Computed values

GGA-PBEsol run on VCuLa2S6 (Fm-3m) finished: net spin moment = 0.07 μ_B/atom
DFT-LDA run on Pd2Si (P-62m), -3% biaxial strain parallel to (0001) finished: lattice parameter a = 6.222 angstrom, unit-cell parameter c = 3.600 angstrom, mass density = 9.943 g/cm^3, mean nearest-neighbor separation = 2.386 angstrom, distance from silicon to the closest atom in its first coordination shell = 2.328 angstrom, longest Si–neighbour distance in the first coordination sphere = 2.623 angstrom; vs lab value: unstrained Pd2Si (Fe2P type (C22), P-62m): a = 6.497 Å (Pd-rich limit); unstrained Pd2Si (P-62m): density = 9.6 g/cm³
rev-vdW-DF2 run on Sn2CdGeO4 (Cm), pressurized to 4.5 GPa finished: m_e* = 0.87 m₀
GGA-PBEsol run on Fe3Co2Ni2 (Cm), +3% biaxial strain in the (010) plane finished: calculated energy gap = 0.00 eV
MACE-MPA-0 (machine-learned potential) run on AuCoMn2Ge2 (P-6m2) (remark: not the ground state) finished: B_0 = 119 GPa
MACE-MPA-0 (machine-learned potential) run on Ni2PtCo (P4mm) finished: lowest zone-center optical phonon frequency (negative if imaginary) = 106.4 1/cm
GLLB-SC run on NbTaO5 (P2/m), +1.2% biaxial strain parallel to (001) (remark: doubtful) finished: m_e* = 1.84 m₀
PW91 run on HfGeSiO6 (P2) (remark: doubtful: it includes the strain energy of another functional's geometry) finished: formation energy per atom = -2.51 eV per atom
GGA-PBEsol run on CdNd (Pm-3m) finished: atomic volume = 27.5 Å^3/atom
SevenNet-l3i5 (machine-learned potential) run on Bi4O3S3 (P2/m) finished: formation energy per atom = -0.57 eV per atom
GGA-PBE run on hcp Ni (P63/mmc), in the ferromagnetic phase finished: density of electronic states g(E) within roughly 0.4 eV on either side of the Fermi level = 1.703 states/eV per atom, DOS spin polarization near E_F = -72.28 %, highest spin magnetic moment among all atomic sites = 0.661 μ_B; vs lab value: Ni (Fm-3m): ordered moment = 0.6 μB (for Ni, reduced to saturation at 0 K)
revPBE+D3(BJ) run on Al2PAs (Pmn21) finished: calculated minimum direct band gap = 1.717 eV
GGA-PBE run on SrNaP (P-62m), (0001)-plane biaxial strain: +1%, cell clamped out of plane finished: calculated energy gap = 1.13 eV
PET-OMat-S (machine-learned potential) run on FeMnPtNi (Pmmm) (remark: not the ground state) finished: Hill-averaged shear modulus G_H = 71.05 GPa, E_VRH = 175.3 GPa
GGA-PBE run on MnNb (Cmmm) finished: net spin moment = 0.41 μ_B/atom
GGA-PBE run on Al3In5N8 (P3m1), -1.6% biaxial strain parallel to (0001) finished: atomic volume = 13.6 Å^3/atom
PBE+D3(BJ) run on BiSbCl6, 2D sheet finished: calculated minimum direct band gap = 2.929 eV
LAK run on CrMoO6 (Amm2), -0.75% biaxial strain parallel to (001) finished: m_e* = 1.02 m₀
PET-OMAD-S (machine-learned potential) run on AlMo3C2 MAX phase, +1.2% biaxial strain parallel to (0001) finished: atomic volume = 12.2 Å^3/atom
GGA-PBE run on IrBa2O4 (I4/mmm) finished: density of electronic states g(E) within roughly 0.2 eV on either side of the Fermi level = 0.562 states/eV per atom
EAM (force field) run on Fe2CoPd (P4/mmm), -3% biaxial strain in the (001) plane finished: lowest zone-center optical phonon frequency (negative if imaginary) = 118.0 1/cm
GGA-PBEsol run on CdHg2Se3 (C2) finished: atomic volume = 25.4 Å^3/atom
rev-vdW-DF2 run on ScLiF4 (R-3m) (remark: doubtful) finished: harmonic average of the effective mass of holes over crystal directions = 2.498 m₀
r²SCAN run on VPdPb3O6 (R-3c) finished: highest spin magnetic moment among all atomic sites = 1.250 μ_B